Computed values

wurtzite indium monoantimonide
functional: r²SCAN
formation energy from the elements: -0.2 eV/atom
experiment: InSb (cubic, F-43m): formation enthalpy = -30.5 kJ/mol (298 K)

GeSiO4 in C2, -3.6% biaxial strain in the (001) plane, other dimensions held
functional: HSE06@PBE
calculated band-gap energy: 6.1 eV

Ba₂AuSbS₄ in Pmmm
functional: PBEsol
calculated band-gap energy: 0.0 eV

HgZnSSe in R3m, +1.5% biaxial strain in the (0001) plane
functional: optB88-vdW+U
calculated band-gap energy: 0.2 eV

YPt₃ in Pm3̄m, on the lattice of ScPt3
functional: PBEsol
mean distance to the closest neighbouring atom: 2.795 Å
average distance from the Y site to its 12 nearest neighbors: 2.795 Å

Sb₄S₃SeTe₂, 2D sheet
functional: SCAN
remark: doubtful
ionization energy: 5.3 eV

Li4CuAsF3 in P6/mmm, +2.4% shear strain between [0001] and [11-20]
functional: PET-MAD-S 1.6 (machine-learned potential)
elastic strain energy: 0.180 meV per atom
τ: 0.191 GPa

BaCaHf₂O₆ in Pm
functional: HSE06
calculated band-gap energy: 5.1 eV

LaYAl2O6 in P4/mmm
functional: PBEsol
volume per atom: 10 Å³ per atom

Hg2SeTe in R-3m, on the lattice of Cd2SeTe
functional: PBEsol
mean distance to the closest neighbouring atom: 2.884 Å
average distance from the Hg site to its 6 nearest neighbors: 2.913 Å

NbWS₂Se₂ in P3m1
functional: PBE+D3(BJ)
a: 3.286 Å
c-axis lattice parameter: 12.31 Å
ρ_calc: 7.197 g/cm3
mean distance to the closest neighbouring atom: 2.479 Å
shortest Se nearest-neighbour distance: 2.546 Å
d_max from Se to its first coordination shell: 2.582 Å

Fe4CSi3 in R3
functional: MACE-MPA-0 (machine-learned potential)
VRH shear modulus G: 80.69 GPa
Young's modulus E in the Hill approximation: 208.2 GPa
single-crystal elastic constant C11: 277.2 GPa
single-crystal elastic constant C12: 100.9 GPa
single-crystal elastic constant C13: 96.88 GPa
single-crystal elastic constant C33: 352.2 GPa

SnGe4SeTe4 in R3m, -1.2% biaxial strain in the (0001) plane
functional: rVV10
hole eff. mass (directional harmonic avg.): 0.241 mₑ
elastic strain energy: 2.020 meV per atom
mean in-plane normal stress in the tension-positive convention: -0.926 GPa

Zr₃O in P6₃22, +1.5% biaxial strain in the (10-10) plane
functional: r²SCAN
remark: doubtful: the average over energy may be far from the value at the Fermi level itself, and can even change the other way
DOS within ~0.2 eV of E_F: 0.645 states/eV per atom

ZnSnBi2 in R3m
functional: PBE
ρ_calc: 6.974 g/cm3
mean distance to the closest neighbouring atom: 2.830 Å
a: 4.684 Å
c-axis lattice parameter: 22.63 Å
average distance from the Zn site to its 4 nearest neighbors: 2.774 Å

WReSe2Te2 in P3m1
functional: r²SCAN+D3(BJ)
volume per atom: 23 Å³ per atom

Ga₃AlN₃P in Cm, -1% uniaxial strain along [001]
functional: PBEsol
d_max from Al to its first coordination shell: 1.942 Å
mean transverse strain ε_trans: 0.230 %

CuFeHf₂O₆ in R3
functional: PBE
remark: without LO-TO splitting
highest-frequency Γ mode without LO–TO splitting: 626 cm^-1

Li₂NiW₂O₈ in P1̄, -1% biaxial strain in the (010) plane
functional: PBEsol
highest spin moment of any atom: 1.514 μB
elastic strain energy: 1.844 meV per atom
mean in-plane normal stress in the tension-positive convention: -2.399 GPa
experiment: unstrained Li2NiW2O8 (triclinic, P-1): ordered moment = 1.8 μB (for Ni, 1.5 K, neutron powder diffraction)

Pb₂NiSe₂Te in P3m1
functional: MACE-MPA-0 (machine-learned potential)
remark: doubtful: it relaxed to a cell whose proportions differ from the given one's by over 8%
volume per atom: 26 Å³ per atom

wurtzite gallium monophosphide in P6₃mc, +0.75% biaxial strain in the (0001) plane
functional: PBEsol
lowest zone-center optical phonon frequency (negative if imaginary): 74.72 cm^-1

tetragonal platinous sulfide
functional: r²SCAN
remark: without LO-TO splitting
highest-frequency Γ mode without LO–TO splitting: 473 cm^-1

YLuO₃ in P3̄m1
functional: MACE-MPA-0 (machine-learned potential)
VRH shear modulus G: 53.36 GPa
Young's modulus E in the Hill approximation: 143.8 GPa
single-crystal elastic constant C11: 265.1 GPa
single-crystal elastic constant C12: 147.5 GPa
single-crystal elastic constant C13: 107.5 GPa
single-crystal elastic constant C33: 192.3 GPa

MnFeCoNi in Amm2, on the lattice of MnFeCoPd
functional: PBE
mean distance to the closest neighbouring atom: 2.568 Å
average distance from the Ni site to its 14 nearest neighbors: 2.760 Å